Calculated properties

Compound, Space group, Case, Theory, Remark, Result, expt.
MgCuO2, Cmme, -, DFT (LDA), -, density of states within about 0.4 eV of the Fermi level 0.275 states/eV per atom, -
orthorhombic Hg2ZnO3, Cmc21, "(100) face, 10.5 Å film", HISS, -, electron affinity 4.42 eV, -
NaZnSO4F, C2/c, "Cl substituting for O (site 2 of 2), 1 in 16", DFT-PBEsol, -, net spin moment of the cell 1 μB; largest spin moment on one atom 0.213 μB, -
tetragonal CaLaZn, I4mm, "(100) face, 3.6 Å film", DFT-PBEsol, doubtful, density of states within about 0.2 eV of the Fermi level 1.367 states/eV per atom, -
Cd5ZnO6, C2/m, "(010) surface, 9.8 Å film", PBEsol+D3, -, calculated band gap 0.00 eV, "Cd5ZnO6 (alloy, Fm-3m): optical gap 2.88 eV (film, optical absorption)"
tetragonal SiO2 (silica), I41/amd, "N replacing O (site 1 of 3), 6.25% N", DFT-HSE06, -, calculated widest gap near the Fermi level 3.495 eV; calculated gap between filled and empty levels 2.757 eV; net spin moment of the cell 1 μB; largest spin moment on one atom 0.613 μB, "undoped SiO2 (quartz, P3121): band gap 9.0 eV (approximate)"
orthorhombic In3Ga3P2As4, C222, -, DFT-r2SCAN, -, formation energy -0.40 eV/atom, -
orthorhombic RhPt2Zn, Cmmm, "Ni replacing Rh, 1 in 8", DFT-r2SCAN, -, density of states within about 0.4 eV of the Fermi level 0.722 states/eV per atom, -
cubic Laves phase NbCr2, -, "Pb replacing Cr, 1 in 16", HISS, -, density of states within about 0.4 eV of the Fermi level 0.512 states/eV per atom, -
AgCu7, Fmmm, -, DFT-r2SCAN, -, density of states within about 0.4 eV of the Fermi level 0.286 states/eV per atom, -
MnFeAl2, Fm-3m, "(110) surface, 8.2 Å film", DFT-PBEsol, -, calculated band gap 0.00 eV, -
tetragonal CaAg2GaS4, I-42m, -, DFT-r2SCAN, -, lattice constant a 6.863 Å; lattice constant c 7.099 Å; density 4.508 g/cm³; mean distance to the nearest neighbour 2.421 Å; shortest distance between two atoms 2.287 Å, -
monoclinic Zn3Mo2O9, P21/m, "In replacing Mo (site 2 of 2), 1 in 4", DFT-r2SCAN, -, net spin moment of the cell 3 μB; largest spin moment on one atom 0.829 μB, -
tetragonal BaMg2As2, I4/mmm, "(100) face, 4.3 Å film", DFT-HSE06, -, calculated band gap 1.78 eV, -
orthorhombic LaPd2Au, Pmma, "Hf replacing La, 1 in 8", r2SCAN-L, -, density of states within about 0.4 eV of the Fermi level 0.410 states/eV per atom, -
rhombohedral Hf6ZrCN6, R3m, "neutral C-on-N antisite defect (site 2 of 6), 56-atom cell", DFT-PBEsol, -, density of states within about 0.4 eV of the Fermi level 0.273 states/eV per atom, -
cubic Sr2Ca6Ir, Fm-3m, -, PET-MAD-S 1.6 (machine-learned potential), -, volume 41.6 Å³/atom, -
Co5Te6, R-3, -, DFT (LDA), -, density of states within about 0.4 eV of the Fermi level 0.867 states/eV per atom, -
NbMnFeAl, F-43m, -, DFT-r2SCAN, -, lattice constant a 6.144 Å, -
triclinic Sc5SeS5, P-1, "(010) face, 10.9 Å film", DFT-PBEsol, -, density of states within about 0.2 eV of the Fermi level 0.496 states/eV per atom, -
orthorhombic Ca2CdSb2, Cmc21, -, DFT-r2SCAN, -, volume 30.0 Å³/atom, "Ca2CdSb2 (Pnma): volume 29.25 Å³/atom (120 K, diffraction)"
monoclinic Y2Pt2In3, C2/m, "(100) face, 9.5 Å film", HISS+SOC, -, density of states within about 0.2 eV of the Fermi level 0.487 states/eV per atom, -
monoclinic Ca2IrRhSi2, P21/m, -, DFT-r2SCAN, -, density 6.082 g/cm³; mean distance to the nearest neighbour 2.637 Å; lattice constant a 6.947 Å; lattice constant b 4.117 Å; lattice constant c 8.237 Å; β of the conventional cell 90.00 °, -
monoclinic Nb2WS6, C2/m, "2D sheet, 2 layers", r2SCAN-L, -, work function 5.59 eV, -